First-principles data

Formula & Space group & Case & Functional & Remark & Result & observed \\
\hline
Ga3AlAs4 & Pm & +2% biaxial strain in the (001) plane, other dimensions held & PET-OMAD-S (machine-learned potential) & - & energy relative to the unstrained structure 8.976 meV/atom; avg. in-plane stress (+ = tension) 2.975 GPa & - \\
cubic perovskite TiSrO₃ & - & - & DFT (LDA) & - & conduction-band effective mass 0.53 m0 & electron mass = 1.8 mₑ (roughly, a density-of-states mass, at light doping, below 9 K, from the electronic specific heat, on Nb-doped single crystals) \\
L12-ordered PtFe₃ & - & P = 3 GPa & RPBE & - & calculated band gap Eg 0.00 eV & - \\
SnGe₆C & P3m1 & - & DFT-PBEsol & - & density of states N(E) averaged over approximately EF ± 0.2 eV 0.064 states/eV per atom & - \\
SiSb & P63/mmc & - & PET-OMat-S (machine-learned potential) & - & cell volume per atom 27.0 A^3/atom & - \\
CdPbSTe & Pmm2 & - & revPBE & doubtful & density of states N(E) averaged over approximately EF ± 0.2 eV 0.188 states/eV per atom & - \\
Al₂W & P6₂22 & cell parameters taken from WSi₂ & DFT (LDA) & - & calculated band gap Eg 0.00 eV & - \\
ZnMgO₂ & Cm & (100) biaxial strain, ε = +2% & PET-MAD-S 1.6 (machine-learned potential) & - & energy relative to the unstrained structure 5.287 meV/atom; avg. in-plane stress (+ = tension) 3.405 GPa & - \\
GaS & - & nanosheet & DFT-PBE & - & ionization potential 6.20 eV & - \\
CoGe₂NiSi₄ & Pm & - & MS2 & - & density of states N(E) averaged over approximately EF ± 0.2 eV 0.365 states/eV per atom & - \\
orthorhombic perovskite PbBaO₃ & - & -0.5% strain applied along the [100] axis & DFT (r2SCAN) & - & length of lattice vector a 6.023 Å; unit cell dimension b 8.555 Å; cell parameter along the c axis 6.137 Å; crystal density 8.244 g/cm3; average nearest-neighbor distance ⟨dNN⟩ 2.277 Å; minimum first-shell coordination distance d_min of O 2.173 Å & PbBaO3 (orthorhombic distorted perovskite, Imma): a = 6.02, b = 6.063, c = 8.501 Å (ceramic, 300 K, Ibmm setting, X-ray powder diffraction, on the paper's own axes); unstrained PbBaO3 (perovskite, Pm-3m): density = 8.3 g/cm³ \\
Mo₂P₃F₃ & Cmmm & P = 6 GPa & PET-MAD-S 1.6 (machine-learned potential) & - & cell volume per atom 19.2 A^3/atom & - \\
CoRh & P-6m2 & (0001) biaxial strain, ε = -1% & DFT (LDA) & - & net spin moment 0.91 μB/atom & - \\
CoMnBa₂O₆ & P4/mmm & - & DFT-PBE & - & density of states N(E) averaged over approximately EF ± 0.2 eV 0.568 states/eV per atom; spin polarization near EF 24.09 %; largest on-site spin moment 2.465 μ_B & - \\
LaB₂C₂ & P4/mbm & - & RPBE & - & calculated band gap Eg 0.00 eV & - \\
Li₃CsS₂ & P-3m1 & - & DFT-PBE & - & cell volume per atom 33.6 A^3/atom & - \\
SiO₂ & C2 & - & DFT (r2SCAN) & - & calculated band gap Eg 6.52 eV & SiO2 (amorphous, fused silica): band gap = 9.0 eV (298 K) \\
AlGaAsSb & R3m & (0001) biaxial strain, ε = +1.6% & HSE06@PBE & - & calculated minimum direct band gap 0.733 eV & - \\
MoBaS₄ & I4₁/a & -2% strain applied along the [001] axis & DFT (r2SCAN) & - & conduction-band effective mass 1.24 m0 & - \\
GeSb₂Se₂Te₂ & I-4m2 & - & DFT-PBEsol & - & enthalpy of formation -0.06 eV atom⁻¹ & - \\
CrTiCN & R3m & -3% biaxial strain in the (0001) plane & SevenNet-l3i5 (machine-learned potential) & - & energy relative to the unstrained structure 27.37 meV/atom; avg. in-plane stress (+ = tension) -15.41 GPa & - \\
BaPI & Cc & - & PBE+D3 & - & calculated band gap Eg 0.23 eV & - \\
HgMg3S3Se & P3m1 & - & PBEsol+SOC & - & hole effective mass (harmonic mean over directions) 0.706 m0 & - \\
TiZr₂Pb₃O₉ & Amm2 & -4.5% (100) biaxial strain, out-of-plane dimension fixed & DFT-PBE & - & conduction-band effective mass 0.30 m0 & - \\
WTaS₂Se₂ & P3m1 & - & rev-vdW-DF2 & - & crystal density 8.143 g/cm3; average nearest-neighbor distance ⟨dNN⟩ 2.490 Å; length of lattice vector a 3.310 Å; cell parameter along the c axis 12.61 Å; average distance from the Ta site to its 6 nearest neighbors 2.525 Å & - \\
Ti₂LaKO₆ & Amm2 & - & SevenNet-l3i5+D3(BJ) (machine-learned potential) & doubtful: the cell is unstable against strain in DFT & incompressibility 155 GPa & - \\
cubic BiNa₃ & - & - & DFT (r2SCAN) & - & lowest optical phonon frequency at Γ (imaginary shown as negative) 77.82 cm^-1 & - \\
ZnCdSe₂ & P3m1 & - & DFT (LDA) & - & cell volume per atom 24.4 A^3/atom & - \\
β-GeBr₄ & - & +4.5% (001) biaxial strain, out-of-plane dimension fixed & r2SCAN+D3(BJ) & - & energy relative to the unstrained structure 5.117 meV/atom; avg. in-plane stress (+ = tension) 0.505 GPa & - \\
L10 PdZn & P4/mmm & - & DFT-PBEsol & - & incompressibility 168 GPa & - \\
Ga₃GdO₆ & Cm & - & rSCAN & - & hole effective mass (harmonic mean over directions) 1.504 m0; largest on-site spin moment 6.746 μ_B & - \\
CuAl₅Ir & P-6m2 & - & DFT-PBE & doubtful: the k-mesh, or the interpolation on it, may be too coarse & crystal density 6.070 g/cm3; average nearest-neighbor distance ⟨dNN⟩ 2.650 Å; length of lattice vector a 2.877 Å; cell parameter along the c axis 29.82 Å; average distance from the Ir site to its 12 nearest neighbors 2.735 Å & - \\